{"formula": "WGeSi", "sg": "I4mm", "case": "(110) surface plane, 11.5 Å thick layer", "xc": "rSCAN", "remark": "doubtful: it includes the strain energy of another functional's geometry", "surface energy [J/m2]": 2.1}
{"formula": "GeS", "sg": "R3m", "case": "(112̄0) surface plane, 22.6 Å thick layer", "xc": "LAK", "electron affinity [eV]": 3.8, "observed": "GeS (Pnma): electron affinity 4.11 eV (photoemission ionisation energy minus band gap)"}